Computed values

When β-MoNi₄ ((001) in-plane biaxial strain of +1.5%) is calculated with DFT-LDA, the volume is 11.0 Å³/atom. As measured, unstrained MoNi4 (I4/m) has a volume of 11.66 Å³/atom (diffraction).

We ran DFT-LDA on PbZnSSe [P6₃mc, No. 186] and found that its calculated band gap is 0.92 eV.

When GaAlPAs [R3m] is calculated with r2SCAN meta-GGA (remark: without LO-TO splitting), the highest zone-center phonon frequency is 428 cm-1.

We ran SevenNet-l3i5 (machine-learned potential) on CaSnSeO₆ [P312, No. 149] and found that its bulk modulus is 99 GPa.